When CaPdCuGa2 (I-4m2, tetragonal) is calculated with DFT-PBEsol, the incompressibility is 75 GPa.
We ran hybrid DFT (HSE06) on Ba3La (P-6m2, hexagonal) and found that its incompressibility is 11 GPa.
When Ga5As4Sb (Cm) is calculated with GFN1-xTB (tight binding), the incompressibility is 56 GPa.
We ran MACE-MPA-0 (machine-learned potential) on HfRuIrAl (F-43m, cubic) and found that its incompressibility is 232 GPa.
We ran DFT-PBEsol on KNaLiSb (R3m) and found that its incompressibility is 14 GPa.
When InPO4 (I4_1/amd, tetragonal) is calculated with PET-OMAD-S (machine-learned potential), the incompressibility is 149 GPa. Experiment gives InPO4 (Cmcm) a bulk modulus of 97 GPa (powder, synchrotron XRD in a diamond anvil cell).
When Rh5Zn (P4/mmm, tetragonal) is calculated with hybrid DFT (HSE06), the incompressibility is 243 GPa.
When CsRb2BiF6 (R3, rhombohedral) is calculated with DFT-PBEsol, the incompressibility is 23 GPa.
When Al2SiGeTe6 (Cm, monoclinic) is calculated with DFT (LDA), the incompressibility is 30 GPa.
We ran MACE-MPA-0 (machine-learned potential) on Co10SiGe (Imm2, orthorhombic) and found that its incompressibility is 196 GPa.
We ran DFT (r2SCAN) on SrCa2As2 (P-3m1, trigonal) and found that its incompressibility is 40 GPa.
We ran DFT-PBEsol on Ca3Al2Se6 (R3, rhombohedral) and found that its incompressibility is 23 GPa.